Calculated properties

With DFT (r2SCAN), we obtain for Ir2CoSc3 in Cmmm a plasma energy of 3.43 eV, a r.m.s. Fermi speed of 5.91 ×10⁵ m/s, a bulk resistivity × electron mean free path of 26.0 ×10⁻¹⁶ Ω m², a smallest principal plasma frequency of 3.26 eV, a maximum Drude plasma frequency of 3.54 eV and an electrical resistivity times electron mean free path (ρ·λ) for transport along the best axis of 23.1 ×10⁻¹⁶ Ω m². With DFT (r2SCAN), we obtain for GaZnPd6Ba2 in C2/m a calculated band gap of 0.0 eV. Calculations on Sn2Al3MnSc3 in P-62m with DFT (r2SCAN) yield a magnitude of e²qQ/h at the Mn site of 3.87 MHz, a highest Mn NQR frequency of 1.16 MHz, a principal EFG component Vzz at the Al site of -2.01 ×10²¹ V/m², an asymmetry parameter η of the Al EFG tensor of 0.19, a magnitude of e²qQ/h at the Al site of 7.12 MHz and a highest Al NQR frequency of 2.12 MHz. Calculations on InBeNaCl4 in P21/m with r2SCAN+rVV10 yield a minimum beryllium–chlorine bond distance d_min of 2.02 angstrom, a minimum sodium–chlorine bond distance d_min of 2.75 angstrom and a minimum indium–chlorine bond distance d_min of 3.06 angstrom. Calculations on quadruple perovskite Fe4CdCu3O12 with r2SCAN+U (remark: metallic, and in good metals electrons carry most of the heat) yield a B/G ratio of 2.35, a longitudinal elastic wave velocity (vl) of 7.28 km s⁻¹, a sound velocity vT (shear mode) of 3.79 km s⁻¹, a vm of 4.24 km s⁻¹, a Debye temp. of 588 K and a minimum lattice thermal conductivity κ_min of 1.8 W m⁻¹ K⁻¹. Calculations on IrNa3F6 in P21/c with hybrid DFT (HSE06) yield a calculated band gap of 4.8 eV. With r2SCAN shifted to the HSE06 gap + spin-orbit coupling, we obtain for RbLiBi2Mo4O16 in C2/c a direct absorption onset at α = 1 μm⁻¹ of 3.73 eV, a calculated absorption threshold measured from the band-gap energy of 0.01 eV, a direct absorption onset at α = 10 μm⁻¹ of 3.78 eV, an α at 589 nm (direct transitions only) of 0.00 per μm and a η_max of an ideal 0.5 μm thick solar cell (direct transitions only) of 0.5 %. With DFT (r2SCAN), we obtain for Ga2Zn5 in I4/mmm a nearest-neighbour spacing d(Zn–Zn) of 2.70 angstrom and a nearest-neighbour spacing d(Ga–Ga) of 2.78 angstrom. With DFT (r2SCAN), we obtain for NaTl-type CdLi in Fd-3m a density of states at the Fermi level of 0.31 per eV per atom. Calculations on Cu3Sr2Si5 in Ibam with DFT (r2SCAN) yield a position of the reflectivity dip of 720 nm and a reflectivity at the dip of 45 %. Calculations on delta3-molybdenum mononitride with hybrid DFT (HSE06) yield a calculated band gap of 0.0 eV. Experimentally, it has a band gap of 0 eV (a metal, no gap). With DFT (r2SCAN), we obtain for Sn3Ni3Mg in R-3 a principal EFG component Vzz at the Mg site of 2.64 ×10²¹ V/m², an asymmetry parameter η of the Mg EFG tensor of 0.00, a magnitude of e²qQ/h at the Mg site of 12.7 MHz, a highest Mg NQR frequency of 3.81 MHz, a principal EFG component Vzz at the Ni site of 2.45 ×10²¹ V/m² and an asymmetry parameter η of the Ni EFG tensor of 0.66. With r2SCAN+U, we obtain for CoLi3Na3F8 in C2/m a principal EFG component Vzz at the Co site of 10.6 ×10²¹ V/m², an asymmetry parameter η of the Co EFG tensor of 0.16, a magnitude of e²qQ/h at the Co site of 107 MHz and a highest Co NQR frequency of 23.0 MHz. With DFT (r2SCAN), we obtain for CuIr2MgSc4 in R-3m (remark: metallic, and in good metals electrons carry most of the heat) a B/G ratio of 3.21, a longitudinal elastic wave velocity (vl) of 4.69 km s⁻¹, a sound velocity vT (shear mode) of 2.20 km s⁻¹, a vm of 2.48 km s⁻¹, a Debye temp. of 283 K and a minimum lattice thermal conductivity κ_min of 0.75 W m⁻¹ K⁻¹. With r2SCAN+U, we obtain for InMnLiF6 in P42nm a magnitude of e²qQ/h at the Mn site of 19.9 MHz, a highest Mn NQR frequency of 5.95 MHz, a principal EFG component Vzz at the In site of 4.89 ×10²¹ V/m², an asymmetry parameter η of the In EFG tensor of 0.75, a magnitude of e²qQ/h at the In site of 91.3 MHz and a highest In NQR frequency of 14.5 MHz. With DFT (r2SCAN), we obtain for Ca5Ni in Pnma a principal EFG component Vzz at the Ni site of -2.05 ×10²¹ V/m², an asymmetry parameter η of the Ni EFG tensor of 0.64, a magnitude of e²qQ/h at the Ni site of 8.04 MHz and a highest Ni NQR frequency of 4.29 MHz.